DFT results

| formula | space group | case | lab value | theory | result |
|---|---|---|---|---|---|
| InSnF3 | P-3 | against: Si | - | G₀W₀@r2SCAN | bandgap calculated with G0W0 4.30 eV |
| Sr2Al2O5 | Ima2 | compare: mixture | - | RPBE against the same mixture | RPBE energy relative to the mixture of competing phases 104 meV atom⁻¹ |
| elpasolite-type Cs2AgInF6 | - | interstitial H atom (H_i) | - | r2SCAN, against HSE06's band edges | donor ionization energy ΔE_D from the conduction band edge 1.14 eV; acceptor CTL w.r.t. VBM 3.01 eV; ionization energy of the deepest defect level, measured from the nearer band edge 1.14 eV |
| Cu3RhCl6 | R-3 | - | - | HSE06 | calculated VBM–CBM gap 2.4 eV |
| Ba3In2O5Cl2 | I4/mmm | - | volume = 18.64 Å³/atom (diffraction) | r2SCAN+rVV10 | atomic volume 19 A^3/atom |
| La3MgO5Cl | P4/nmm | - | - | r2SCAN | calculated VBM–CBM gap 3.4 eV |
| PdTa2Se6 | C2/m | - | - | r2SCAN+rVV10 | atomic volume 22 A^3/atom |
| Rh3Ru/Ir(111) at +2% strain | - | - | - | RPBE with the computational hydrogen electrode | oxygen reduction overpotential 1.43 V |
| Zr2Ga3 | Immm | no spin | - | r2SCAN | formation energy from the elements -0.6 eV per atom |
| TiNb6S8 | P2/m | - | - | r2SCAN | atomic volume 17 A^3/atom |
| RbPd2P2 | P4/mmm | - | - | r2SCAN | density ρ 5.26 g/cm³; E_compound − E_competing phases 96 meV atom⁻¹; E_coh per atom 3.63 eV per atom; density of states at the Fermi level 0.67 per eV per atom |
| BiIrWO6 | Pna21 | - | - | r2SCAN | density ρ 9.96 g/cm³; E_compound − E_competing phases 82 meV atom⁻¹; E_coh per atom 5.42 eV per atom |
| In4As3Sb (ε = −2%) | - | - | - | VASP (mBJ) | radiative coefficient B 0.160 10⁻¹⁰ cm³/s; base-10 logarithm of the direct electron Auger coefficient -25.78 cm⁶/s; energy of the lowest X or L valley above the Γ valley 0.783 eV |
| strained HO-Si(NH)-O-Si(O)-OCH3 dimer (ε = +2%) | - | - | - | PBE | strain and steric energy penalty 0.71 eV per dimer; electron removal energy 4.45 eV |
| GdCu2 | Imma | (110)-oriented surface | - | PET-MAD | transition-state energy E_TS for dissociative adsorption of NH3 (ML force field for both relaxation and energies) -0.74 eV; MLIP molecular adsorption energy of NH3 (MLIP-relaxed structures) -1.32 eV; co-adsorption energy of neighbouring NH3 fragments from a machine-learning interatomic potential at its own optimised geometries -2.07 eV |
| Si2O3S | Ima2 | - | - | r2SCAN | electronic dielectric permittivity ε_el (r2SCAN meta-GGA) 2.59 |
| SrZnO2 | Pnma | - | SrZnO2 (Pnma): band gap = 3.95 eV (nanostructure, optical absorption edge) | r2SCAN | calculated VBM–CBM gap 2.8 eV |
| CaTc3Co3P4 | P-6m2 | - | - | r2SCAN | formation energy from the elements -0.7 eV per atom |
| Na2ThH6 | P-62m | element: H, temperature: 600, vacancies: 2 | - | PET-MAD, by classical dynamics | log10 of the H tracer diffusion coefficient (or its upper bound) at 600 K with 2% H vacancies, from MD with a universal interatomic potential -6.51 cm²/s; log₁₀ σ_H (ionic, 600 K, 2% of H sites vacant, universal-potential MD, value or upper limit) -1.61 S/cm; Arrhenius barrier E_act for H diffusion at a vacancy fraction of 2% on H sites, by MD with a universal ML force field 0.38 eV |
| CoIrBe2 | Fm-3m | - | - | r2SCAN | atomic volume 10 A^3/atom |
| ZnSnF4 | P213 | - | - | r2SCAN | magnetization M 0.0 μ_B/atom |
| Ba2ZnPN | C2/m | - | - | r2SCAN+rVV10 | density ρ 4.86 g/cm³; E_coh per atom 3.75 eV per atom |
| CrB-type NbB | - | (001)-oriented surface | - | PBE | E_surf 3.2 J m⁻² |
| antifluorite Li2Se | Fm-3m | (331) surface | - | r2SCAN+rVV10 | E_surf 0.5 J m⁻² |